First-principles data

* rock-salt CdS, at a pressure of 2.5 GPa: TASK theoretical min. direct gap 3.548 eV; vs experiment: CdS (P63mc) at ambient pressure: band gap = 2.5 eV
* Sr2AgO2Br in R-3m: HSE06 theoretical min. direct gap 4.404 eV, median optical transition energy E$_{med}$ 9.008 eV
* wolframite-type ScTaO$_{4}$, uniaxial [010] strain of +2.4%, laterally clamped: PBEsol theoretical min. direct gap 4.013 eV
* monoclinic Y$_{2}$LuScS$_{6}$ in C2/m: PBEsol theoretical min. direct gap 0.870 eV
* rhombohedral W$_{2}$S$_{3}$Se in R3m, (0001) biaxial strain, ε = -3.6%: HSE06+D3(BJ) theoretical min. direct gap 2.626 eV
* trigonal Ga$_{7}$AlTe$_{2}$Se$_{6}$ in P3m1, +2% uniaxial deformation along [1$\bar{1}$00]: HSE06+D3(BJ) theoretical min. direct gap 1.419 eV
* triclinic C$_{17}$H$_{15}$NO$_{4}$ in P1, (001) biaxial strain, ε = -1%: HSE06+D3(BJ) theoretical min. direct gap 3.386 eV
* C7H9NO2Se in P1, +2.4% uniaxial strain along [001]: HSE06+D3 theoretical min. direct gap 5.222 eV, elastic strain energy 0.501 meV per atom, uniaxial stress σ (positive in tension) 0.654 GPa